Computed values

monoclinic Cs₆ICl₅ (space group C2/m) / DFT-HSE06 / computed least direct gap 5.42 eV / computed band gap with spin-orbit coupling 5.16 eV / computed least direct gap with spin-orbit coupling 5.16 eV
ZnGaAlS4 (space group I-4) / DFT-HSE06 / computed least direct gap 4.08 eV / computed band gap with spin-orbit coupling 4.06 eV
Cu2CdGeTe2S2 (space group Fmm2) / DFT-HSE06 / computed least direct gap 0.77 eV / computed band gap with spin-orbit coupling 0.69 eV / computed least direct gap with spin-orbit coupling 0.69 eV
rhombohedral thorium nitride fluoride (space group R3̄m) / DFT-HSE06 / computed least direct gap 3.29 eV / computed band gap with spin-orbit coupling 3.26 eV / computed least direct gap with spin-orbit coupling 3.26 eV [lab value: band gap 3.0 eV (approximate experimental value)]
orthorhombic Na₅MnS₄ (space group Pmmn) / DFT-r2SCAN / computed least direct gap 0.39 eV
monoclinic SnH₂F₄ (space group Cc) / DFT-HSE06 / computed least direct gap 5.78 eV / computed band gap with spin-orbit coupling 5.67 eV / computed least direct gap with spin-orbit coupling 5.71 eV
monoclinic NiScF₅ (space group C2/c) / r2SCAN+U / computed least direct gap 5.26 eV
cubic potassium manganese trichloride (space group Pm3̄m) / DFT-HSE06 / computed least direct gap 5.62 eV
RbYSeS (space group P63mc) / DFT-HSE06 / computed least direct gap 3.70 eV / computed band gap with spin-orbit coupling 2.84 eV / computed least direct gap with spin-orbit coupling 3.64 eV
SrCd3Cl8 (space group R-3m) / DFT-HSE06 / computed least direct gap 4.82 eV / computed band gap with spin-orbit coupling 4.81 eV
KNd2CuS4 (space group Cmcm) / DFT-HSE06 (remark: 4f levels left out) / computed least direct gap 1.89 eV
orthorhombic LaZrO₂N (space group Pnma) / DFT-HSE06 / computed least direct gap 2.84 eV / computed band gap with spin-orbit coupling 2.84 eV [lab value: band gap 2.8 eV]
monoclinic NaMoSbO₅ (space group P2₁/c) / DFT-r2SCAN / computed least direct gap 3.71 eV / computed band gap with spin-orbit coupling 3.58 eV
RbKOsF6 (space group P312) / DFT-HSE06 / computed least direct gap 2.29 eV
trigonal CsPrCr₂O₈ (space group P3̄m1) / DFT-r2SCAN (remark: 4f levels left out) / computed least direct gap 3.02 eV
monoclinic Rb₂CdPaSe₄ (space group P2/m) / DFT-HSE06 / computed least direct gap 2.12 eV